First-principles data

crystal & space group & case & functional & result & measured \\
\hline
Cd5 Hg1 Te6 & P-3m1 & - & PBEsol & enthalpy of formation -0.22 eV atom⁻¹ & - \\
Mg2Cd2Se3Te & P3m1 & - & SevenNet-0+D3(BJ) (machine-learned potential) & enthalpy of formation -0.80 eV atom⁻¹ & - \\
Se4 Sn1 Zn3 & P4/mmm & in the SnZn3S4 lattice & PBE & mean NN distance 2.552 Å; average distance from the Se site to its 6 nearest neighbors 2.658 Å & - \\
dicesium trisulfide (Cs2S3) & Cmc2_1 & - & TPSS & calculated bandgap 1.64 eV & - \\
Co1 Ge1 Pt3 Si3 & Pm & under 8 GPa & LAK & density of states within about 0.2 eV of the Fermi energy 0.257 states/eV per atom & - \\
Hg4CdSeTe4 & R3m & - & PBEsol0 & calculated bandgap 0.48 eV & - \\
niobium nitride (NbN) & Fm-3m & - & PBE & density of states within about 0.2 eV of the Fermi energy 0.501 states/eV per atom; isotropic shear modulus μ (Hill approximation) 124.5 GPa; polycrystalline Young's modulus (Hill) 329.3 GPa; stiffness matrix element C11 644.9 GPa; stiffness matrix element C12 141.5 GPa; stiffness matrix element C44 74.42 GPa & shear modulus 165 GPa (Voigt average of elastic constants measured by neutron scattering), Young's modulus 360 GPa (cubic, 298 K), C11 608 GPa (295 K, neutron scattering), C12 134 GPa (295 K, neutron scattering), C44 117 GPa (295 K, neutron scattering) \\
CSi3O8 & C2 & - & PBE & average distance from the C site to its 4 nearest neighbors 1.399 Å & - \\